Computed values

Task: estimate the PBEsol result for otavite (CdCO3) in R-3c.
Answer: density 4.983 g/cm³, mean distance to the nearest neighbour 1.495 Å, lattice constant a 4.960 Å, lattice constant c 16.18 Å and mean distance from the Cd site to its 6 nearest neighbours 2.297 Å
Experiment gives it a density of 5.0265 g/cm³ (calcite type (otavite), 299 K, X-ray diffraction) and a = 4.92, c = 16.298 Å (calcite type (otavite), 299 K, X-ray diffraction).

Q: What does PBE give for SrCaRu2O6 in Imm2?
A: The theoretical band gap is 0.00 eV.

Q: What does PBEsol give for InAl3N4 in C2/m?
A: The volume is 11.1 Å³/atom.

Task: estimate the r2SCAN result for trigonal In4Li5 in P-3m1 (+1.6% uniaxial strain parallel to [11-20]).
Answer: density of states within about 0.2 eV of the Fermi level 0.159 states/eV per atom, energy relative to the unstrained cell 0.708 meV/atom and uniaxial stress, positive in tension 1.042 GPa

Task: estimate the r2SCAN result for hexagonal MoN2W in P63/mmc.
Answer: density of states within about 0.2 eV of the Fermi level 0.332 states/eV per atom

Q: What does PBE give for rhombohedral Al3AsGa2N4 in R3m?
A: The density is 4.369 g/cm³, the mean distance to the nearest neighbour is 1.982 Å, the lattice constant a is 3.107 Å, the lattice constant c is 47.91 Å and the mean distance from the N site to its 4 nearest neighbours is 1.919 Å.

Q: What does PBEsol+SOC give for B1 NY (remark: doubtful: the gap is so narrow that the bands may be crossed or inverted)?
A: The theoretical smallest direct gap is 0.480 eV.
In the lab, it shows a smallest direct gap of 1.45 eV (powder, optical absorption edge).

Task: estimate the r2SCAN result for monoclinic Lu2NbO8Ta in C2.
Answer: theoretical smallest direct gap 4.212 eV

Task: estimate the HSE06@PBE result for monoclinic GeMgO3 in C2/m (+1.5% (001) biaxial strain).
Answer: theoretical smallest direct gap 4.325 eV
Measurements on unstrained GeMgO3 (Pbca) find an optical gap of 5.68 eV (polycrystal, 295 K, diffuse reflectance).

Q: What does SevenNet-l3i5+D3(BJ) (machine-learned potential) give for rhombohedral HgMgSeTe in R3m?
A: The volume is 31.0 Å³/atom.

Q: What does PBE give for orthorhombic Al8AsP7 in Pmm2 (+1% uniaxial strain parallel to [010])?
A: The lattice constant a is 3.914 Å, the lattice constant b is 7.908 Å, the lattice constant c is 11.00 Å, the density is 2.476 g/cm³, the mean distance to the nearest neighbour is 2.393 Å and the shortest distance from P to its first shell of neighbours is 2.384 Å.

Q: What does r2SCAN give for trigonal MoS2TaTe2 in P3m1?
A: The density of states within about 0.2 eV of the Fermi level is 0.561 states/eV per atom.

Task: estimate the r2SCAN result for trigonal Ge3Si2Sn in P3m1 (remark: doubtful: so small a gap may close between the k-points).
Answer: theoretical band gap 0.08 eV

Task: estimate the PET-OMat-S (machine-learned potential) result for cubic CuGaSi in P-43m.
Answer: volume 16.1 Å³/atom

Q: What does PBE give for orthorhombic CoFeNiPt in Pmmm (-1% (001) biaxial strain)?
A: The net magnetic moment is 1.39 μB/atom.
In the lab, unstrained Fe0.25Co0.25Ni0.25Pt0.25 (alloy, Fm-3m) shows a saturation moment per atom of 1.464 μB (magnetization isotherm at 50 K).

Q: What does MACE-MPA-0 (machine-learned potential) give for half-Heusler IrMnSb in F-43m (+2.4% uniaxial strain parallel to [001])?
A: The volume is 19.1 Å³/atom.

Q: What does PET-MAD-S 1.6 (machine-learned potential) give for monoclinic C3GeSi3Sn in Pm?
A: The shear modulus (Hill average) is 55.66 GPa and the Young's modulus (Hill average) is 140.3 GPa.

Q: What does PBE give for InGa2P3 in R3 (at 4.5 GPa)?
A: The mean electron effective mass is 0.14 m_e.

Task: estimate the PBE result for orthorhombic Rb2S3 in Cmc21 (-1% (100) biaxial strain).
Answer: hole mass (harmonic mean over directions) 3.362 m_e, energy relative to the unstrained cell 0.465 meV/atom and mean in-plane stress, positive in tension -0.228 GPa

Q: What does PBE+D3 give for tetragonal AgCuIn2S4 in I-4?
A: The volume is 22.7 Å³/atom.

Task: estimate the PBEsol result for tetragonal O6OsTc in P4/mmm (+1% uniaxial strain parallel to [001]).
Answer: density of states within about 0.2 eV of the Fermi level 0.300 states/eV per atom, energy relative to the unstrained cell 2.211 meV/atom and uniaxial stress, positive in tension 5.600 GPa

Q: What does PET-MAD-S 1.6 (machine-learned potential) give for rhombohedral AlN4Sc3 in R-3m?
A: The shear modulus (Hill average) is 163.2 GPa, the Young's modulus (Hill average) is 389.4 GPa, the elastic constant C11 is 438.0 GPa, the elastic constant C12 is 111.3 GPa, the elastic constant C13 is 84.13 GPa and the elastic constant C33 is 469.0 GPa.

Task: estimate the PBEsol result for cubic AlAuZn in F-43m.
Answer: density of states within about 0.2 eV of the Fermi level 0.338 states/eV per atom, mean Fermi velocity 12.02 10⁵ m/s, shear modulus (Hill average) 17.15 GPa, Young's modulus (Hill average) 48.83 GPa, elastic constant C11 121.7 GPa and elastic constant C12 99.13 GPa

Q: What does r2SCAN give for cubic La2O3 (under biaxial strain of +2.4% in the (111) plane, other dimensions fixed) (remark: without LO-TO splitting)?
A: The highest zone-center phonon frequency is 487 cm-1.
Measurements on unstrained La2O3 (P-3m1) find a highest zone-centre phonon of 408 cm⁻¹ (single crystal, Raman spectroscopy).

Q: What does PBE give for tetragonal AsMgNa in P4/nmm (+0.75% uniaxial strain parallel to [001]) (remark: doubtful)?
A: The static dielectric constant is 18.7.

Task: estimate the PET-OMAD-S (machine-learned potential) result for rhombohedral C2HfZr in R-3m (-1.5% (0001) biaxial strain).
Answer: volume 12.2 Å³/atom

Q: What does HSE06@PBE give for tetragonal Cl6CsRbSn2 in P4/mmm?
A: The theoretical smallest direct gap is 1.087 eV.

Task: estimate the mBJ result for orthorhombic LiNaSb2Se4 in Pmm2 (remark: doubtful).
Answer: mean electron effective mass 0.07 m_e

Task: estimate the PET-OMat-S (machine-learned potential) result for Ta2NbAsO10 in Pm.
Answer: lowest optical phonon at the zone centre (negative if imaginary) -75.59 cm⁻¹

Q: What does LDA give for trigonal CHfN2Ti2 in P3m1?
A: The volume is 10.1 Å³/atom.

Task: estimate the LDA result for monoclinic AlAsIn2P2 in Cm (uniaxial [010] strain of +2%, laterally clamped).
Answer: energy relative to the unstrained cell 3.752 meV/atom and uniaxial stress, positive in tension 2.442 GPa

Q: What does r2SCAN give for MgSeO in R3 (remark: doubtful)?
A: The mean electron effective mass is 0.97 m_e.